(100) NiPdSi₂ surface (space group Pmn2₁), 5.1 Å thin film / DFT (PBE) / electronic density of states near the Fermi level (within about 0.2 eV) 0.385 states/eV per atom
wurtzite GaN (space group P63mc), (10-10) surface, 13.8 Å film / Tersoff (force field) / surface formation energy 1.8 J m-2
ordered Ta₀.₅Nb₀.₅C (space group P6̄m2) / DFT (PBE) / electronic density of states near the Fermi level (within about 0.4 eV) 0.435 states/eV per atom
(110) zincblende Si₀.₅Ge₀.₅ surface, 11.7 Å thick hydrogen-passivated film / HSE06@PBE / theoretical bandgap 1.6 eV [experimental value: Si0.5Ge0.5 (alloy, amorphous): optical gap = 1.45 eV (film, hydrogenated a-Si,Ge:H, about 50 at.% Ge, glow discharge, Tauc plot)]
Nb₂LiNaO₆ (space group R3), N on the O site (N_O) (4-fold site), site fraction 1/24 / r2SCAN meta-GGA / net spin magnetic moment per cell 1 μ_B / maximum spin magnetic moment on a single atom 0.617 μ_B
W₆C₅ (space group C2/m) / DFT (PBEsol) / compression modulus 381 GPa
TaSrNO₂ (space group Pmc2₁) / DFT (PBE) (remark: doubtful: it includes the strain energy of another functional's geometry) / formation energy from the elements -2.5 eV per atom
AlGaAsP (space group Cm) / DFT (PBEsol) / formation energy from the elements -0.4 eV per atom
MoTaSe₄ (space group P6̄m2), neutral native Ta interstitial (Taᵢ), cell size N_atoms = 24 / r2SCAN meta-GGA / electronic density of states near the Fermi level (within about 0.4 eV) 0.410 states/eV per atom
(110) InRbS₂ surface (space group I4̄2d), 5.2 Å thin film / HSE06@PBE / theoretical minimum vertical band gap 3.655 eV
(100) Pb₇La₃ surface (space group Cmmm), 7.1 Å thin film / DFT (PBEsol) / mean NN distance 3.315 angstrom / film thickness t from the outermost nuclear positions 5.013 angstrom / minimum nearest-neighbour distance 3.118 angstrom
HfSiO₄ (hafnium(IV) silicate) (space group P6₃mc) / MACE-MPA-0 (machine-learned potential) / V/N 23 Å^3/atom [experimental value: HfSiO4 (I41/amd): volume = 10.73 Å³/atom (diffraction)]
ZnSe (zinc monoselenide) (space group P4/nmm) / PBE+D3(BJ) / V/N 22 Å^3/atom [experimental value: ZnSe (F-43m): volume = 22.76 Å³/atom (diffraction)]
Au₂Pd, (001) thin film, ~12 Å thick, outermost Au replaced by Li / r2SCAN+SOC / work function 2.7 eV
Cu₃Ba₂LuO₆ (space group P4/mmm) / SevenNet-0 (machine-learned potential) / V/N 15 Å^3/atom [experimental value: volume = 14.55 Å³/atom (diffraction)]
(100) NiPt₃Co₂ surface (space group C2/m), 19.6 Å thin film / SevenNet-0 (machine-learned potential) / surface formation energy 1.5 J m-2